First-principles data

According to GGA-PBEsol, the (010) surface of Zn2SiO4 in Pbam (9.4 Å film) has an ionization potential (IP) of 5.68 eV.

According to PW91, MoNi3(100) surface in Pmmn (4.2 Å film) has a specific surface energy of 2.36 J/m2.

According to AM05, bismuth selenochloride(001) surface in Pnma (7.5 Å film) has an E_vac − E_CBM of 3.99 eV.

At the GGA-PBEsol level, CsRb3IrCuC4 in P3m1 shows a harmonic mean of the directional hole effective masses of 0.602 m_e and an E_mix (ref. Rb4IrCuC4 and Cs4IrCuC4, both P-3m1) of 5.007 meV atom⁻¹.

According to GGA-PBEsol, CuPt-ordered In0.5Al0.5P in R3m has a computed minimum direct band gap of 1.350 eV. Measurements on In0.5Al0.5P (alloy, F-43m) find a smallest direct gap of 2.69 eV (film, 5 K).

According to GGA-PBEsol, La substituting for Ce in Ce2ZrS6 in P-3m1 (1 in 8) has an a-axis lattice constant of 4.616 angstrom, a length of lattice vector c of 10.55 angstrom, an average nearest-neighbor distance at the 8-coordinate dopant site of 2.906 angstrom and a relative change in volume per atom of 0.682 %.

At the GGA-PBE level, a (001)-cut slab of W2MoSi6 (about 10 Å thick ({100} on the underlying tetragonal axes), with Nb for the outermost W) shows a near-Fermi-level density of states (DOS, window half-width ≈ 0.2 eV) of 0.491 states/eV per atom.

According to GGA-PBE, Ca2OsH6 in Fm-3m (remark: doubtful: it includes the strain energy of another functional's geometry) has a heat of formation of -0.61 eV/atom.

According to GGA-PBEsol, the (111) surface of Fe in Fm-3m (7.9 Å film) (remark: doubtful) has a specific surface energy of 2.92 J/m2. In the lab, Fe (Im-3m) shows a mean surface energy of 2.1 J/m² (generally measured just below the melting point).

According to LDA, an antimony-for-germanium substitution in ordered Si0.875Ge0.125 in R3 (1 in 4) has a near-Fermi-level density of states (DOS, window half-width ≈ 0.4 eV) of 0.180 states/eV per atom.

At the rSCAN level, an antimony-for-tin substitution in ordered Sn0.125Ge0.625Si0.25 in P3m1 (1 in 4) shows a ΔE_sub of 0.52 eV.

At the GGA-PBE level, Fe2Pt2NiPd in P1 shows a near-Fermi-level density of states (DOS, window half-width ≈ 0.4 eV) of 0.913 states/eV per atom, a spin polarisation of the electronic states near the Fermi level of -49.80 %, a largest atomic spin magnetic moment of 3.049 μB and an E_mix (ref. FePtNi and FePtPd, both Cm) of 13.04 meV atom⁻¹.

According to PET-OMAD-S (machine-learned potential), the (110) surface of MgHgS2 in P4/mmm (10.9 Å film) has a specific surface energy of 0.31 J/m2.

At the GGA-PBEsol level, Cr4Fe3RuN2 in I4/mmm (remark: doubtful) shows a near-Fermi-level density of states (DOS, window half-width ≈ 0.4 eV) of 1.124 states/eV per atom, a spin polarisation of the electronic states near the Fermi level of -5.60 % and a largest atomic spin magnetic moment of 2.486 μB.

According to GGA-PBEsol, ZrSi2 in Cmcm has a near-Fermi-level density of states (DOS, window half-width ≈ 0.2 eV) of 0.218 states/eV per atom.

At the MACE-MPA-0 (machine-learned potential) level, a tin-for-gallium substitution in calcite-type gallium borate (1 in 8) shows a ΔE_sub of 0.99 eV.